{"compound": "Mn", "space_group": "R3c", "method": "r²SCAN", "bulk modulus [GPa]": 66, "measured": "Mn (I-43m): bulk modulus = 131 GPa (powder, X-ray diffraction in a diamond anvil cell to 42 GPa)"}
{"compound": "trigonal WMoTeS3", "space_group": "P3m1", "method": "r2SCAN+rVV10", "bulk modulus [GPa]": 56}
{"compound": "hexagonal Zr3Rh2Ga4", "space_group": "P-6", "method": "r²SCAN", "bulk modulus [GPa]": 146}
{"compound": "CuIrS2", "space_group": "C2/m", "method": "r²SCAN", "bulk modulus [GPa]": 123}
{"compound": "triclinic BaLaF6", "space_group": "P-1", "method": "r²SCAN", "bulk modulus [GPa]": 60}
{"compound": "hexagonal BaAgAs", "space_group": "P63/mmc", "method": "r2SCAN+rVV10", "bulk modulus [GPa]": 53}
{"compound": "BaSb3", "space_group": "C2/m", "method": "r2SCAN+rVV10", "bulk modulus [GPa]": 32}
{"compound": "HfTiON2", "space_group": "I4mm", "method": "r²SCAN", "bulk modulus [GPa]": 170}
{"compound": "tetragonal Ta4CuB", "space_group": "P4/mcc", "method": "r²SCAN", "bulk modulus [GPa]": 228}
{"compound": "tetragonal CsNa2CuO2", "space_group": "I4/mmm", "method": "r²SCAN", "bulk modulus [GPa]": 42}
{"compound": "LaYIr4Si4", "space_group": "P4/mmm", "method": "r²SCAN", "bulk modulus [GPa]": 167}
{"compound": "tetragonal ZrTi2Ag", "space_group": "P4/mmm", "method": "r²SCAN", "bulk modulus [GPa]": 90}
{"compound": "cubic HfNbCr4", "space_group": "F-43m", "method": "r²SCAN", "bulk modulus [GPa]": 223}
{"compound": "monoclinic Cs2KMn(CN)6", "space_group": "P21/c", "method": "r²SCAN", "bulk modulus [GPa]": 16}
{"compound": "hexagonal ZrPdCuAl", "space_group": "P-6m2", "method": "r²SCAN", "bulk modulus [GPa]": 147}
{"compound": "cubic CuInBi", "space_group": "F-43m", "method": "r²SCAN", "bulk modulus [GPa]": 65}